First-principles data

1. VSn4 in I-42m, +2% uniaxial deformation along [100]: DFT-LDA mean density of states in a window of roughly ±0.4 eV centred on E_F 0.660 states/eV per atom, largest single-site spin moment (m_max) 1.193 Bohr magnetons
2. KSeO2F in P21/m: SevenNet-0 (machine-learned potential) E_f -1.59 eV atom⁻¹
3. Zn2SnAs3 in Cm: r2SCAN meta-GGA volume 24.1 Å3/atom
4. pyrochlore Sc2Si2O7 in Fd-3m, shear strain of +4.5% between the [001] and [110] directions: r2SCAN meta-GGA (remark: doubtful) harmonic mean of the directional hole effective masses 1.408 m₀
5. epsilon-Fe, +3% uniaxial deformation along [1-100]: EAM (force field) volume 12.4 Å3/atom [expt.: unstrained Fe (Im-3m): volume = 11.78 Å³/atom (298 K, diffraction)]
6. Cd6SnS3Se4 in Cm, +1% biaxial strain in the (001) plane: r2SCAN meta-GGA distance from selenium to the furthest atom in its first coordination sphere 2.984 angstrom, lattice strain Δd/d_0 of the (001) planes -0.857 %
7. Sc7Ge2Te2 in Imm2: r²SCAN-L (remark: doubtful: it includes the strain energy of another functional's geometry) E_f -0.85 eV atom⁻¹
8. Fe2NiAl2B2 in Cmmm: DFT (PBEsol) magnetic moment per atom 0.27 μB/atom
9. TlVF6 in R-3: r2SCAN meta-GGA elastic modulus C13 6.15 GPa, elastic modulus C33 22.66 GPa, elastic modulus C44 6.22 GPa, Poisson's ratio (Hill) 0.321, aggregate compressional wave velocity V_P 2.008 km s⁻¹, transverse acoustic velocity v_T in polycrystalline form 1.031 km s⁻¹
10. C8H6Se2 in P21/c, at a pressure of 1.5 GPa: r²SCAN+D3(BJ) distance from carbon to the furthest atom in its first coordination sphere 1.428 angstrom, volume change -9.052 %
11. Ca2AuO2I in R-3m: DFT (PBEsol) low-frequency dielectric constant 9.9
12. V3Co2 in C2/c: r2SCAN meta-GGA mean density of states in a window of roughly ±0.2 eV centred on E_F 1.142 states/eV per atom